Simulation summary

| formula | symmetry | system | experiment | functional | remark | result |
|---|---|---|---|---|---|---|
| Si<sub>3</sub>GeC<sub>6</sub> | Cm, no. 8 | (100) in-plane biaxial strain of +0.75% | - | PET-MAD-S 1.6 (machine-learned potential) | - | mean atomic volume 10.2 A^3/atom |
| InAl4Sb5 | I-4 | - | - | r2SCAN meta-GGA | - | hole effective mass (harmonic mean over directions) 0.179 m_0 |
| InAl3Sb2As2 | Cm | - | - | r2SCAN meta-GGA | - | wavenumber of the lowest-lying optical phonon at the Brillouin zone centre (negative if imaginary) 42.68 cm⁻¹ |
| SnCdS<sub>2</sub> | P-3m1, no. 164 | - | - | DFT (PBEsol) | - | elastic constant C<sub>44</sub> 27.11 GPa; ν<sub>VRH</sub> 0.331; speed of sound (longitudinal, polycrystalline) 4.348 km/s; polycrystalline shear wave velocity 2.183 km/s; Debye temperature derived from elastic moduli 259.8 K |
| RhAl<sub>3</sub> | Cmcm, no. 63 | in the unit cell of AgAl<sub>3</sub> | - | r2SCAN meta-GGA | - | mean NN distance 2.717 Å; average distance from the Rh site to its 12 nearest neighbors 2.842 Å |
| calcium difluoride (CaF<sub>2</sub>) | Pnma, no. 62 | - | CaF2 (Fm-3m): volume 13.50 Å³/atom (100 K, diffraction) | HSE06 hybrid DFT | - | mean atomic volume 12.6 A^3/atom |
| BaSb<sub>2</sub>O<sub>4</sub> | R-3m, no. 166 | - | - | r2SCAN+D4 | - | formation energy per atom -1.84 eV per atom |
| HfTiMoZn | P4mm, no. 99 | - | - | r2SCAN meta-GGA | - | crystal density 9.485 g/cm³; mean NN distance 2.760 Å; lattice constant a 3.296 Å; unit-cell edge length c 6.249 Å; average distance from the Zn site to its 14 nearest neighbors 3.015 Å |
| BaSrInAsO<sub>6</sub> | F-43m, no. 216 | - | - | DFT (PBEsol) | - | mean atomic volume 12.7 A^3/atom |
| InGa2AlAs4 | P-42m | - | - | r2SCAN meta-GGA | - | formation energy per atom -0.47 eV per atom |
| MgIn4GaO8 | R3m | - | - | DFT (PBEsol) | - | near-Fermi-level density of states (DOS, window half-width ≈ 0.4 eV) 0.087 states/eV per atom; shear modulus (VRH average) 51.29 GPa; polycrystalline Young's modulus (Hill) 137.3 GPa; largest normal-mode wavenumber at the simulation cell's Brillouin-zone center 552.6 cm⁻¹; energy of mixing ΔE<sub>mix</sub> (reference states: MgGa<sub>5</sub>O<sub>8</sub> and MgIn<sub>5</sub>O<sub>8</sub>, both in space group F-43m) 12.81 meV/atom; ν<sub>VRH</sub> 0.339 |
| InFeB<sub>2</sub>O<sub>6</sub> | R-3, no. 148 | - | - | MACE-MPA-0 (machine-learned potential) | not the ground state | wavenumber of the lowest-lying optical phonon at the Brillouin zone centre (negative if imaginary) 167.2 cm⁻¹ |
| Ti<sub>2</sub>Co | I4/mcm, no. 140 | in the unit cell of Zr<sub>2</sub>Co | - | PET-OMat-S (machine-learned potential) | - | wavenumber of the lowest-lying optical phonon at the Brillouin zone centre (negative if imaginary) -55.39 cm⁻¹ |
| TiNiIn | P6<sub>3</sub>/mmc, no. 194 | in the unit cell of TiPtIn | - | DFT-LDA | - | calculated band-gap energy 0.00 eV |
| PbBrI | R-3m, no. 166 | - | - | SevenNet-0+D3(BJ) (machine-learned potential) | without LO-TO splitting | maximum zone-center phonon frequency (no LO-TO splitting) 116 cm⁻¹ |
| Au<sub>2</sub>CuAl | P4/mmm, no. 123 | in the unit cell of Pt<sub>2</sub>CuAl | - | r2SCAN meta-GGA | - | ρλ perpendicular to the c-axis 7.981 10⁻¹⁶ Ω m²; ρλ along the c-axis 8.093 10⁻¹⁶ Ω m² |
| Na<sub>3</sub>AuSe<sub>2</sub> | R-3c, no. 167 | - | - | G0W0+BSE | - | E<sub>B</sub> of the lowest-lying direct exciton 0.717 eV; n<sub>BSE</sub>(589 nm) 2.262 |
| Al<sub>5</sub>P<sub>2</sub>As<sub>2</sub>Sb | R3m, no. 160 | - | - | GFN1-xTB (tight binding) | without LO-TO splitting | maximum zone-center phonon frequency (no LO-TO splitting) 457 cm⁻¹ |
| MgAgPdZn | F-43m, no. 216 | - | - | WC | - | mean atomic volume 15.4 A^3/atom |
| 4H-SiC | P63mc | - | SiC (cubic, F-43m): smallest direct gap 6.0 eV (300 K) | HSE12s | - | calculated min. direct gap 4.446 eV |
| GaAl<sub>2</sub>B<sub>2</sub>N<sub>5</sub> | Cm, no. 8 | shear strain of +5.4% between the [001] and [010] directions | - | HSE06 hybrid DFT | - | mean NN distance 1.661 Å; smallest first-neighbour distance of boron 1.559 Å; maximum first-shell B–neighbour separation r<sub>max</sub> 1.800 Å |
| Ta5Mo | P-3m1 | - | - | HSE06 hybrid DFT | - | elastic constant C<sub>33</sub> 299.7 GPa; elastic constant C<sub>44</sub> 82.74 GPa; ν<sub>VRH</sub> 0.350; speed of sound (longitudinal, polycrystalline) 4.430 km/s; polycrystalline shear wave velocity 2.130 km/s; Debye temperature derived from elastic moduli 274.0 K |
| K<sub>4</sub>IClBr<sub>2</sub> | I-4, no. 82 | - | - | HSE06 hybrid DFT | - | mean atomic volume 51.6 A^3/atom |
| CrNb | Pm-3m, no. 221 | in the unit cell of TiNb | - | r2SCAN meta-GGA | - | net magnetization 0.45 μ_B/atom |
| BaNbCuAs<sub>2</sub> | I-4m2, no. 119 | - | - | r2SCAN-L | - | near-Fermi-level density of states (DOS, window half-width ≈ 0.2 eV) 0.712 states/eV per atom |
| YRu2Ga2C | P4/mmm | on the lattice of YFe2Ga2C | - | rMS-RPBEl | - | calculated band-gap energy 0.00 eV |
| Ba<sub>2</sub>Te<sub>2</sub>SeS | P1, no. 1 | - | - | r2SCAN meta-GGA | doubtful: the k-mesh, or the interpolation on it, may be too coarse | hole effective mass (harmonic mean over directions) 1.241 m_0; energy of mixing ΔE<sub>mix</sub> (reference states: Ba<sub>2</sub>Se<sub>3</sub>S and Ba<sub>2</sub>Te<sub>3</sub>S, both in space group P1) 13.96 meV/atom |
| AgZn<sub>4</sub> | C2/m, no. 12 | - | - | DFT (PBEsol) | - | electrical resistivity at 300 K 6.4 μΩ cm |
| CaMg<sub>3</sub>La<sub>2</sub> | P4/mmm, no. 123 | - | - | MACE-MPA-0 (machine-learned potential) | without LO-TO splitting | maximum zone-center phonon frequency (no LO-TO splitting) 201 cm⁻¹ |
| Ag<sub>3</sub>CuAl<sub>4</sub> | P4/mmm, no. 123 | - | - | r2SCAN meta-GGA | without LO-TO splitting | maximum zone-center phonon frequency (no LO-TO splitting) 257 cm⁻¹ |
| Ti3W5 | I-4m2 | - | - | BEEF-vdW | - | calculated band-gap energy 0.00 eV |
| NaLi2N | I-4m2 | - | - | RPA@r2SCAN | doubtful: it includes the strain energy of another functional's geometry | formation energy per atom -0.23 eV per atom |